First-principles data

At the SevenNet-0 (machine-learned potential) level, SnSi2 (P3m1) (+1.2% biaxial strain in the (0001) plane) shows an energy relative to the unstrained structure of 2.282 meV/atom and a mean in-plane stress (negative in compression) of 1.208 GPa.
According to r²SCAN+SOC, Ca4Zn (I4/m) (remark: doubtful: it includes the strain energy of another functional's geometry) has a formation energy of -0.09 eV per atom.
At the r²SCAN level, SrIrRhSe6 (P312) shows a cell volume per atom of 23.8 Å³ per atom.
At the optPBE-vdW level, InSnS3 (P-31m) shows a calculated smallest direct gap of 0.904 eV.
According to GGA-PBEsol, monoclinic In8SnPb (C2/m, #12) (-0.8% (010) biaxial strain) has a DOS near EF (about ±0.2 eV) of 0.443 states/eV per atom and a mean in-plane stress (negative in compression) of -0.395 GPa.
At the PET-OMAD-S+D3(BJ) (machine-learned potential) level, rhombohedral Sc3In3HfSe8 (R-3m, #166) shows a formation energy of -1.20 eV per atom.
At the GGA-PBEsol level, tetragonal MnFe2Co3 (P4/mmm, #123) shows a total magnetic moment per atom of 2.26 μB/atom.
According to GGA-PBEsol, orthorhombic HfZr2TiN2 (Amm2, #38) has a lowest ω_opt(Γ) (< 0 if imaginary) of 50.06 cm⁻¹, a λ of 0.418 and an electronic mean free path at room temperature of 5.104 nm.
According to SevenNet-0+D3(BJ) (machine-learned potential), hexagonal CaZnOTe (P63mc, #186) has a C44 of 24.24 GPa, a νH of 0.333, a vL (polycrystal) of 4.207 km/s, a transverse sound velocity vt of the polycrystalline aggregate of 2.106 km/s and a θD^el of 254.3 K.
According to GGA-PBEsol, cubic ScCo2Sn (Fm-3m, #225) (at a pressure of 20 GPa) has a DOS near EF (about ±0.2 eV) of 0.396 states/eV per atom, an average band velocity magnitude at EF of 3.812 10⁵ m/s, a spin polarisation near the Fermi level of 60.76 % and a largest on-site spin moment of 0.577 μB. Experiment gives ScCo2Sn (Fm-3m) at ambient pressure an ordered moment of 0.55 μB (for Co, magnetization at 5 K).
According to PET-OMAD-S (machine-learned potential), rhombohedral In2Al3As4Sb (R3m, #160) has a formation energy of -0.26 eV per atom.
According to rev-vdW-DF2, tetragonal Ba2Sb (I4/mmm, #139) (remark: doubtful) has a DOS near EF (about ±0.4 eV) of 0.519 states/eV per atom.
According to HSE, monoclinic Ca3Cd2As4 (C2/m, #12) has a formation energy of -0.89 eV per atom.
At the HSE12s level, tetragonal BaMn2Sb2 (I4/mmm, #139) (uniaxial strain ε = +3% along [100]) (remark: not the ground state; doubtful) shows an energy relative to the unstrained structure of 6.260 meV/atom and a uniaxial stress (tension positive) of 2.188 GPa.
At the GGA-PBEsol level, tetragonal CaNiCuSi2 (I-4m2, #119) shows a C33 of 187.0 GPa, a C44 of 63.43 GPa, an orientationally averaged unscreened plasma frequency of 5.572 eV, an unscreened plasma energy in the basal plane of 5.373 eV, an intraband plasma frequency ωp (E ∥ c) of 5.950 eV and a direction-averaged resistivity scaling figure of merit (ρ0λ) of 10.00 10⁻¹⁶ Ω m².
According to PET-OMat-S+D3(BJ) (machine-learned potential), orthorhombic Li3NbV2Co3Al3 (Imm2, #44) has a transverse sound velocity vt of the polycrystalline aggregate of 4.186 km/s and a θD^el of 604.6 K.
At the GGA-PBEsol level, orthorhombic BaCa2S3 (Immm, #71) shows an ε(0) of 16.3.
At the SCAN level, Zr2AlC MAX phase (P63/mmc, #194) shows a cell volume per atom of 17.3 Å³ per atom.
According to r²SCAN, orthorhombic CsRbLi2I4 (Imm2, #44) has a cell volume per atom of 41.7 Å³ per atom.
According to DFT-LDA, cubic Ti3Sn (Pm-3m, #221) has a cell volume per atom of 16.9 Å³ per atom.
At the mBEEF level, monoclinic CsKScBiTe4 (P2/m, #10) (remark: doubtful) shows a me* of 0.25 mₑ.
According to PET-MAD-S 1.6+D3(BJ) (machine-learned potential), half-Heusler ScRhTe (+0.75% (001) biaxial strain) has an energy relative to the unstrained structure of 1.297 meV/atom and a mean in-plane stress (negative in compression) of 1.347 GPa.
At the HSE level, LuAlTa2O8 (Cmmm) (on the lattice of ScAlTa2O8) shows a calculated electronic band gap of 4.05 eV.
At the r²SCAN level, Heusler TaNi2Al shows a DOS near EF (about ±0.2 eV) of 0.541 states/eV per atom and an average band velocity magnitude at EF of 3.761 10⁵ m/s.